Calculated properties

r2SCAN+U predicts that La<sub>3</sub>VO<sub>6</sub> (#36) has an average volume per atom of 16 Å³/atom.
DFT-r2SCAN gives Ba3Gd2O7 (I4/mmm) an average volume per atom of 18 Å³/atom.
DFT-r2SCAN predicts that a random alloy of Au<sub>0.5</sub>Ta<sub>0.5</sub> (#229) (remark: The cell didn't keep the structure that is given, since it was strained by 19%, so its values are those of a distorted form) has an average volume per atom of 18 Å³/atom.
r2SCAN+rVV10 gives a random alloy of Cr<sub>0.367</sub>Pb<sub>0.633</sub>Te (#225) an average volume per atom of 30 Å³/atom.
r2SCAN+rVV10 gives AgHI<sub>2</sub> (#49) an average volume per atom of 30 Å³/atom.
r2SCAN+rVV10 gives ZnWO<sub>4</sub> (zinc tungsten oxide) (#15) an average volume per atom of 12 Å³/atom. Measurements on ZnWO4 (P2/c) find a volume of 11.03 Å³/atom (diffraction).
DFT-r2SCAN gives γ-bismuth tungsten oxide an average volume per atom of 14 Å³/atom. Experimentally, Bi2WO6 (Pca21) has a volume of 13.53 Å³/atom (296 K, diffraction).
DFT-r2SCAN predicts that a random alloy of Cu<sub>2</sub>ZnSn<sub>0.75</sub>Ge<sub>0.25</sub>S<sub>4</sub> (#82) has an average volume per atom of 20 Å³/atom.
DFT-r2SCAN predicts that a random alloy of Fe<sub>0.5</sub>Mn<sub>0.5</sub>CoP (#62) has an average volume per atom of 11 Å³/atom.
DFT-r2SCAN gives rock-salt VN (Fm-3m) an average volume per atom of 9 Å³/atom. In experiments on VN (Fm-3m), the volume is 8.82 Å³/atom (293 K, diffraction).
DFT-r2SCAN predicts that a random alloy of ZrSi<sub>0.5</sub>Ge<sub>0.5</sub> (#62) has an average volume per atom of 18 Å³/atom.
DFT-r2SCAN predicts that Sc<sub>2</sub>BiSe (#166) has an average volume per atom of 24 Å³/atom.
r2SCAN+rVV10 gives a random alloy of B<sub>0.067</sub>In<sub>0.933</sub>As (#216) an average volume per atom of 27 Å³/atom.
DFT-r2SCAN predicts that a random alloy of Ag<sub>0.625</sub>Cu<sub>0.375</sub>GaSe<sub>2</sub> (#122) has an average volume per atom of 24 Å³/atom.
DFT-r2SCAN predicts that cubic strontium chromite has an average volume per atom of 11 Å³/atom.
DFT-r2SCAN predicts that AuCd-type MoIr has an average volume per atom of 15 Å³/atom. Experiment gives it a volume of 14.64 Å³/atom (diffraction).